DFT results

[DFT-PBEsol] Ag3LiS2 (silver lithium sulfide) (space group Ibam, no. 72): heat of formation = -0.36 eV atom⁻¹
[PET-OMat-S (machine-learned potential)] CdZn7S2Se2Te4 (space group Pm, no. 6): compression modulus = 48 GPa
[HSE06@PBE] Sr3Ga3Si2TaO14 (space group P321): theoretical largest spacing between adjacent energy levels near the Fermi level = 5.935 eV, theoretical gap between the highest occupied and lowest unoccupied levels = 5.935 eV
[LAK] TlSe (thallium selenide) (space group I4/mcm, no. 140) (remark: doubtful: the result may owe much to the strain of another method's geometry): theoretical minimum direct band gap = 0.847 eV [experiment: smallest direct gap = 0.99 eV (in the basal plane, polarised optical measurement)]
[DFT-PBE] InSc4B2N7 (space group Cm, no. 8): CBM effective mass = 0.65 m₀
[SevenNet-l3i5 (machine-learned potential)] HfSe (hafnium selenide) (space group P-6m2, no. 187): volume = 19.6 Å3/atom
[DFT-PBE] Sn2ZrPtS8, sheet: ionization potential = 6.45 eV
[DFT-r2SCAN] rhombohedral TiBaO3, nitrogen incorporated on the oxygen sublattice, 16.7% N doping: total magnetic moment per cell = 1 μB, maximum spin magnetic moment on a single atom = 0.325 μB
[DFT-PBEsol] Li2Sn5 intermetallic (space group P4/mbm, no. 127), (100)-oriented surface, film 10.2 angstroms in thickness: mean NN distance = 2.963 angstrom, extent of the slab's atomic coordinates along the surface normal = 8.991 angstrom, smallest interatomic separation = 2.925 angstrom
[DFT-PBE] Ni2YB2C (space group I4/mmm, no. 139): heat of formation = -0.54 eV atom⁻¹
[DFT-r2SCAN] CeAgSb2 (space group P4/nmm) (remark: doubtful): mean density of states in a window of roughly ±0.2 eV centred on E_F = 1.048 states/eV per atom, spin polarisation near the Fermi level = 82.67 %
[DFT (LDA)] YBiO2Te (space group I4mm, no. 107): lattice constant a = 3.888 angstrom, cell parameter along the c axis = 12.33 angstrom, density = 8.150 g/cm³, mean NN distance = 2.461 angstrom, smallest interatomic separation = 2.231 angstrom
[PET-OMat-S (machine-learned potential)] Ge3Si3N8 (space group Pm, no. 6), neutral missing silicon atom (site 1 of 3), 28 atoms per supercell, pure elements as reference: formation enthalpy = 11.20 eV
[DFT-PBE] Zr5Ge3 (zirconium germanide) (space group P6_3/mcm, no. 193): lattice constant a = 8.086 angstrom, cell parameter along the c axis = 5.621 angstrom [experiment: a = 7.99, c = 5.59 Å (D8_8)]
[DFT-PBEsol] hexagonal ReB2 (space group P63/mmc), neutral O interstitial, 54-atom cell: mean density of states in a window of roughly ±0.4 eV centred on E_F = 0.205 states/eV per atom
[optB88-vdW] AlBN2, (11-20) film, about 7 Å thick ({110} on the underlying cubic axes): conduction band minimum below the vacuum level = 3.02 eV
[DFT-r2SCAN] Ti6CN5 (space group Cmmm): volume = 9.6 Å3/atom
[PBE+D3(BJ)] MoTaS2Se2 (space group P3m1, no. 156), chlorine incorporated on the sulfur sublattice (next to 3 Ta), 1 of 8 replaced: ΔE_sub = -0.46 eV
[DFT-PBE] GaP (gallium phosphide), (110)-oriented surface, film 11.7 angstroms in thickness: theoretical minimum direct band gap = 1.752 eV [experiment: bulk GaP (F-43m): smallest direct gap = 2.89 eV]
[DFT (LDA)] Al2Ga3As2Sb3(11-20) surface (space group R3m, no. 160), film 6.4 angstroms in thickness (remark: doubtful: it includes the strain energy of another functional's geometry): surface formation energy = 0.73 J/m2
[DFT-r2SCAN] CeAuSn (space group P63mc): mean density of states in a window of roughly ±0.4 eV centred on E_F = 0.450 states/eV per atom, spin polarisation near the Fermi level = 74.54 %, maximum spin magnetic moment on a single atom = 1.000 μB
[DFT-PBEsol] Zn2C (zinc carbide) (space group Pnnm, no. 58): mean density of states in a window of roughly ±0.4 eV centred on E_F = 0.103 states/eV per atom
[DFT-r2SCAN] CaCu5-type Ni5Y, hafnium incorporated on the yttrium sublattice, 1 of 6 replaced: mean density of states in a window of roughly ±0.4 eV centred on E_F = 0.877 states/eV per atom, spin polarisation near the Fermi level = -44.69 %, maximum spin magnetic moment on a single atom = 0.436 μB
[DFT-PBEsol] As2STe2(010) surface (space group Cm, no. 8), film 3.9 angstroms in thickness: surface formation energy = 0.13 J/m2